Calculated properties

a hybrid's calculation of manganese's light (HSE06 ΔSCF on r2SCAN+U's structure, scaled to measurement) run on tetragonal KZnAsO₄ [I4̄] finished: Mn²⁺ emission energy = 2.159 eV
a hydrogen-like model (on r2SCAN+rVV10's band mass) run on rhombohedral CdInPS [R3m], Si dopant on a Cd site (Si_Cd) (remark: a hydrogen-like estimate) finished: EC − ED (HSE06) = 0.01 eV, deepest defect energy level above the VBM or below the CBM, whichever is closer (DFT-HSE06) = 0.06 eV
r2SCAN run on antifluorite Rb₂O [Fm3̄m] finished: bulk elastic modulus = 28 GPa
HSE06 run on rhombohedral AlGeTe [R3̄m] finished: computed Eg (direct) = 1.28 eV
HSE06 run on cubic Pb₈Ti₇WO₂₄ [Pm3̄m] finished: E_f = -2.22 eV atom⁻¹
r2SCAN run on monoclinic ordered In₀.₁₂₅Ga₀.₈₇₅N(010) surface [Cm] finished: specific surface energy = 2.30 J/m²
r2SCAN run on monoclinic Bi₂O₂(SO₄) [C2/c] finished: E_f = -1.48 eV atom⁻¹
r2SCAN run on NiAs-type ZrTe finished: density = 7.53 g/cm^3, E_hull (compound itself excluded from the hull) = 82 meV per atom, atomization energy per atom = 4.94 eV atom⁻¹, DOS at the Fermi level = 0.38 per eV per atom
r2SCAN+rVV10 run on CsAgTeS3 [P213] finished: volume = 32.8 A^3/atom
r2SCAN+rVV10 run on MoTe [P63/m] finished: shear modulus of elasticity = 11 GPa, Young's modulus (Y) = 30 GPa
r2SCAN+rVV10 run on Ag3InGa2S6 [I-4], (103) surface finished: E_vac − E_CBM (semilocal DFT) = 4.60 eV, IE (semilocal DFT) = 5.95 eV
r2SCAN run on triclinic LaVN₃(001) surface [P1] finished: specific surface energy = 0.90 J/m²
r2SCAN run on ZnSiAsP [I212121] finished: volume = 20.1 A^3/atom
OFR2 run on hexagonal MnRu₃ [P6₃/mmc] finished: E_f = 0.00 eV atom⁻¹
r2SCAN, quasi-harmonic to first order run on ferroelectric LiNbO₃ finished: thermal expansion coefficient along the c axis at room temperature calculated with r2SCAN = 6.0 ×10⁻⁶ K⁻¹; vs lab value: linear thermal expansion coefficient 2 10⁻⁶/K (single crystal, along c, 297 to 873 K, approximate mean value)
r2SCAN+rVV10 run on BaCaSb4 [Pm] finished: volume = 32.2 A^3/atom
r2SCANh run on orthorhombic Ni₅ZrO₄(BO₃)₂ [Pnma] finished: E_f = -2.19 eV atom⁻¹
r2SCAN run on tetragonal Mo₃B₂ [P4/mbm] finished: bulk elastic modulus = 315 GPa
r2SCAN run on orthorhombic NbMoBN [Cmcm] finished: volume = 10.5 A^3/atom
HSE06 run on trigonal LaGeSbO₆ [P312] finished: E_f = -2.23 eV atom⁻¹
r2SCAN run on K2NiF4-type Ca2SiO4 [I4/mmm], (110) surface finished: specific surface energy = 1.20 J/m²
r2SCAN run on triclinic ZnTaO₃(101̄) surface [P1̄] finished: specific surface energy = 0.62 J/m²
r2SCAN run on rhombohedral Mg₂ScSbO₆(101̄7) surface [R3] (remark: may be polar) finished: specific surface energy = 1.80 J/m²
r2SCAN+rVV10 run on monoclinic VS₅ [C2/c] finished: E_f = -0.47 eV atom⁻¹